Within PET-OMAD-S (machine-learned potential), orthorhombic Si4 Ti1 W1 (Cmme) is found to have a shear modulus (Hill average) of 98.30 GPa, a Young's modulus (Hill average) of 247.2 GPa, a Poisson's ratio (Hill average) of 0.257, a longitudinal speed of sound in a polycrystal of 6.556 km/s, a transverse speed of sound in a polycrystal of 3.748 km/s and an elastic Debye temperature of 519.3 K.

orthorhombic ordered Ba0.5Sr0.5Al4 (Cmmm) was studied in MACE-MPA-0 (machine-learned potential), where its shear modulus (Hill average) equals 27.96 GPa and its Young's modulus (Hill average) equals 71.71 GPa.

tetragonal ordered Ga0.75In0.25N (I4/mmm) was studied in PET-OMAD-S (machine-learned potential), where its shear modulus (Hill average) equals 120.8 GPa, its Young's modulus (Hill average) equals 303.6 GPa, its elastic constant C11 equals 301.2 GPa, its elastic constant C12 equals 152.3 GPa, its elastic constant C13 equals 157.3 GPa and its elastic constant C33 equals 335.8 GPa.

Within DFT (PBE), rock-salt LaAs (Fm-3m) is found to have a shear modulus (Hill average) of 40.02 GPa, a Young's modulus (Hill average) of 99.76 GPa, an elastic constant C11 of 150.5 GPa, an elastic constant C12 of 23.06 GPa and an elastic constant C44 of 29.04 GPa.

Ca2TiSnO6 (Fm-3m) was studied in LAK (remark: doubtful: the cell is unstable against strain in DFT), where its shear modulus (Hill average) equals 95.90 GPa, its Young's modulus (Hill average) equals 244.4 GPa, its elastic constant C11 equals 339.9 GPa, its elastic constant C12 equals 100.9 GPa, its elastic constant C44 equals 82.76 GPa and its Poisson's ratio (Hill average) equals 0.274.

orthorhombic ordered Ga0.5Al0.5Sb (Pmn2_1) was studied in SevenNet-l3i5 (machine-learned potential), where its shear modulus (Hill average) equals 17.01 GPa, its Young's modulus (Hill average) equals 44.02 GPa, its Poisson's ratio (Hill average) equals 0.294, its Vickers hardness (empirical estimate) equals 2.568 GPa, its longitudinal speed of sound in a polycrystal equals 3.513 km/s and its transverse speed of sound in a polycrystal equals 1.898 km/s. In experiments on Ga0.5Al0.5Sb (alloy, F-43m), the Knoop hardness is 3.29 GPa (polycrystal).

Within MACE-MPA-0 (machine-learned potential), tetragonal Cs1 P2 Ti2 (I4/mmm) is found to have a shear modulus (Hill average) of 17.26 GPa, a Young's modulus (Hill average) of 43.99 GPa, an elastic constant C11 of 50.52 GPa, an elastic constant C12 of 27.84 GPa, an elastic constant C13 of 17.01 GPa and an elastic constant C33 of 67.81 GPa.

hexagonal B2 N1 P1 (P-6m2) was studied in rev-vdW-DF2 (remark: doubtful), where its shear modulus (Hill average) equals 43.99 GPa, its Young's modulus (Hill average) equals 113.7 GPa, its elastic constant C11 equals 438.9 GPa, its elastic constant C12 equals 228.7 GPa, its elastic constant C13 equals 0.18 GPa and its elastic constant C33 equals 33.13 GPa.

Within PET-MAD-S 1.6 (machine-learned potential), Ga4Al3As7 (R3m) is found to have a shear modulus (Hill average) of 40.03 GPa, a Young's modulus (Hill average) of 99.84 GPa, a Poisson's ratio (Hill average) of 0.247, a Vickers hardness (empirical estimate) of 6.045 GPa, a longitudinal speed of sound in a polycrystal of 5.095 km/s and a transverse speed of sound in a polycrystal of 2.954 km/s.

rhombohedral Ga2 In1 O6 Sc1 (R3) was studied in MACE-MPA-0 (machine-learned potential), where its shear modulus (Hill average) equals 70.42 GPa, its Young's modulus (Hill average) equals 184.2 GPa, its elastic constant C11 equals 291.8 GPa, its elastic constant C12 equals 142.6 GPa, its elastic constant C13 equals 92.36 GPa and its elastic constant C33 equals 224.0 GPa.

monoclinic Co1 Fe3 Pt3 (Cm) was studied in PET-OMat-S (machine-learned potential), where its shear modulus (Hill average) equals 60.79 GPa, its Young's modulus (Hill average) equals 160.9 GPa, its Poisson's ratio (Hill average) equals 0.324, its longitudinal speed of sound in a polycrystal equals 4.051 km/s, its transverse speed of sound in a polycrystal equals 2.069 km/s and its elastic Debye temperature equals 289.4 K.

Within DFT (PBE), tetragonal ordered Mg2Sn0.5Ge0.5 (P4/mmm) is found to have a shear modulus (Hill average) of 31.27 GPa, a Young's modulus (Hill average) of 76.40 GPa, an elastic constant C11 of 85.70 GPa, an elastic constant C12 of 24.64 GPa, an elastic constant C13 of 26.59 GPa and an elastic constant C33 of 84.80 GPa.

tetragonal Ba1 O2 Pd1 (P4/mmm) was studied in DFT (PBE), where its shear modulus (Hill average) equals 52.11 GPa, its Young's modulus (Hill average) equals 132.3 GPa, its highest zone-centre vibration of the computed cell equals 510.6 cm⁻¹, its Poisson's ratio (Hill average) equals 0.270, its longitudinal speed of sound in a polycrystal equals 4.880 km/s and its transverse speed of sound in a polycrystal equals 2.740 km/s.

Within MACE-MPA-0 (machine-learned potential), tetragonal Al1 La2 O6 Sc1 (P4/mmm) is found to have a shear modulus (Hill average) of 102.6 GPa, a Young's modulus (Hill average) of 257.9 GPa, an elastic constant C11 of 318.9 GPa, an elastic constant C12 of 120.4 GPa, an elastic constant C13 of 98.63 GPa and an elastic constant C33 of 316.6 GPa.

rhombohedral ordered Ge0.5Sn0.5Se0.5Te0.5 (R3m) was studied in PET-OMat-S (machine-learned potential), where its shear modulus (Hill average) equals 16.81 GPa, its Young's modulus (Hill average) equals 42.33 GPa, its elastic constant C11 equals 65.42 GPa, its elastic constant C12 equals 19.25 GPa, its elastic constant C13 equals 20.32 GPa and its elastic constant C33 equals 30.57 GPa.

trigonal ordered GaTe0.5Se0.5 (P3m1) was studied in PET-MAD-S 1.6+D3(BJ) (machine-learned potential), where its shear modulus (Hill average) equals 18.28 GPa, its Young's modulus (Hill average) equals 45.28 GPa, its highest zone-centre vibration of the computed cell equals 304.9 cm⁻¹ and its energy relative to the P-6m2 order with 30% unlike pairs equals 1.982 meV/atom.

Ni3GeSi2 (P21/m) was studied in PET-OMat-S (machine-learned potential), where its shear modulus (Hill average) equals 55.36 GPa and its Young's modulus (Hill average) equals 148.6 GPa.

Within DFT-LDA, rutile SnO2 (P4_2/mnm) is found to have a shear modulus (Hill average) of 72.85 GPa, a Young's modulus (Hill average) of 194.0 GPa, an elastic constant C11 of 210.7 GPa, an elastic constant C12 of 179.5 GPa and an elastic constant C13 of 146.6 GPa. In the lab, it shows a shear modulus of 101.7 GPa, a Young's modulus of 263 GPa (298 K), a C11 of 261.7 GPa (single crystal), a C12 of 177.2 GPa (cassiterite (rutile structure), 298 K) and a C13 of 156 GPa (single crystal, ultrasonic pulse superposition).

Al3P2As (P3m1) was studied in GFN1-xTB (tight binding), where its shear modulus (Hill average) equals 34.53 GPa, its Young's modulus (Hill average) equals 88.83 GPa, its elastic constant C11 equals 123.6 GPa, its elastic constant C12 equals 46.45 GPa, its elastic constant C13 equals 38.02 GPa and its elastic constant C33 equals 131.4 GPa.

Within MACE-MPA-0 (machine-learned potential), hexagonal Ag5 La1 (P6/mmm) is found to have a shear modulus (Hill average) of 26.23 GPa, a Young's modulus (Hill average) of 69.54 GPa, an elastic constant C11 of 103.8 GPa, an elastic constant C12 of 50.33 GPa, an elastic constant C13 of 43.63 GPa and an elastic constant C33 of 114.8 GPa.

Within DFT (PBE), InGaAl2Sb4 (P-42m) is found to have a shear modulus (Hill average) of 26.08 GPa, a Young's modulus (Hill average) of 65.55 GPa, an elastic constant C11 of 69.86 GPa, an elastic constant C12 of 32.94 GPa and an elastic constant C13 of 32.51 GPa.

trigonal ordered Mg0.375Cd0.625O (P3m1) was studied in MACE-MPA-0 (machine-learned potential), where its shear modulus (Hill average) equals 25.90 GPa, its Young's modulus (Hill average) equals 71.04 GPa, its elastic constant C11 equals 121.8 GPa, its elastic constant C12 equals 66.94 GPa, its elastic constant C13 equals 74.47 GPa and its elastic constant C33 equals 165.5 GPa.

ScCu2GaO4 (P-3m1) was studied in DFT (PBEsol), where its shear modulus (Hill average) equals 50.15 GPa, its Young's modulus (Hill average) equals 135.7 GPa, its elastic constant C11 equals 215.7 GPa, its elastic constant C12 equals 80.74 GPa and its elastic constant C13 equals 109.0 GPa.

wurtzite BeSe (P63mc) was studied in GFN1-xTB (tight binding), where its shear modulus (Hill average) equals 69.37 GPa, its Young's modulus (Hill average) equals 165.1 GPa, its elastic constant C11 equals 187.9 GPa, its elastic constant C12 equals 48.63 GPa, its elastic constant C13 equals 26.41 GPa and its elastic constant C33 equals 219.9 GPa.

Within r²SCAN+rVV10, orthorhombic ordered SnS0.5Se0.5 (Pmc2_1) is found to have a shear modulus (Hill average) of 20.69 GPa, a Young's modulus (Hill average) of 50.99 GPa and a Poisson's ratio (Hill average) of 0.232.

Within PET-OMAD-S (machine-learned potential), MgNb3 (Pm-3n) is found to have a shear modulus (Hill average) of 21.79 GPa, a Young's modulus (Hill average) of 61.86 GPa, an elastic constant C11 of 193.8 GPa, an elastic constant C12 of 95.77 GPa and an elastic constant C44 of 11.76 GPa.

Within PET-OMAD-S+D3(BJ) (machine-learned potential), hexagonal K1 Sb1 Sn1 (P6_3mc) is found to have a shear modulus (Hill average) of 14.13 GPa, a Young's modulus (Hill average) of 35.64 GPa, an elastic constant C11 of 43.92 GPa, an elastic constant C12 of 19.47 GPa, an elastic constant C13 of 16.50 GPa and an elastic constant C33 of 33.75 GPa.

Within PET-MAD-S 1.6 (machine-learned potential), orthorhombic C3 Ge1 Sn4 (Amm2) is found to have a shear modulus (Hill average) of 45.03 GPa, a Young's modulus (Hill average) of 116.5 GPa, a Poisson's ratio (Hill average) of 0.294, a Vickers hardness (empirical estimate) of 6.799 GPa, a longitudinal speed of sound in a polycrystal of 4.910 km/s and a transverse speed of sound in a polycrystal of 2.651 km/s.

BaCa2PbSe (P4/mmm) was studied in MACE-MPA-0 (machine-learned potential), where its shear modulus (Hill average) equals 13.86 GPa, its Young's modulus (Hill average) equals 35.18 GPa, its elastic constant C11 equals 61.49 GPa, its elastic constant C12 equals 11.57 GPa, its elastic constant C13 equals 4.56 GPa and its elastic constant C33 equals 63.68 GPa.

tetragonal Cs1 La1 Mo1 O5 (P4/nmm) was studied in PET-MAD-S 1.6 (machine-learned potential), where its shear modulus (Hill average) equals 11.24 GPa, its Young's modulus (Hill average) equals 30.60 GPa, its elastic constant C11 equals 103.7 GPa, its elastic constant C12 equals 31.52 GPa, its elastic constant C13 equals 17.02 GPa and its elastic constant C33 equals 37.31 GPa.

rhombohedral Au2 Ca1 Sn2 Zr1 (R3m) was studied in SevenNet-l3i5 (machine-learned potential), where its shear modulus (Hill average) equals 19.54 GPa, its Young's modulus (Hill average) equals 53.40 GPa, its elastic constant C11 equals 105.4 GPa, its elastic constant C12 equals 63.64 GPa, its elastic constant C13 equals 51.79 GPa and its elastic constant C33 equals 73.10 GPa.

orthorhombic ordered TiSi0.5Ge0.5 (Pmma) was studied in PET-MAD-S 1.6 (machine-learned potential) (remark: doubtful: it relaxed to a cell whose proportions differ from the given one's by over 8%), where its shear modulus (Hill average) equals 40.69 GPa and its Young's modulus (Hill average) equals 105.7 GPa.